{"formula": "Cd2Mg2STeSe2", "sg": "Amm2", "xc": "GGA-PBEsol", "remark": "doubtful", "εs": 9.1}
{"formula": "SrIn2O4 (strontium indate)", "sg": "Pnma", "case": "-1.2% axial strain in the [001] direction", "measured": "unstrained SrIn2O4 (Pnma): static permittivity 12.3 (polycrystal, 96.5% dense, microwave dielectric measurement)", "xc": "GGA-PBEsol", "εs": 14.6}
{"formula": "InO4ScSr", "sg": "Cmc2_1", "xc": "r²SCAN", "εs": 18.9}
{"formula": "Ca2GeSe3", "sg": "P-3m1", "xc": "GGA-PBEsol", "εs": 34.3}
{"formula": "BaPb4S6Sn", "sg": "C2/m", "xc": "GGA-PBEsol", "remark": "doubtful", "εs": 152.8}
{"formula": "CsKO3Sn2", "sg": "C2", "case": "in the unit cell of CsKPb2O3", "xc": "r²SCAN", "εs": 10.1}
{"formula": "BaTa2O6 (barium metatantalate)", "sg": "P-31m", "measured": "BaTa2O6 (phase not stated): static permittivity 22 (film, sputtered)", "xc": "GGA-PBEsol", "εs": 16.4}
{"formula": "GePdTi", "sg": "F-43m", "xc": "GGA-PBEsol", "εs": 26.2}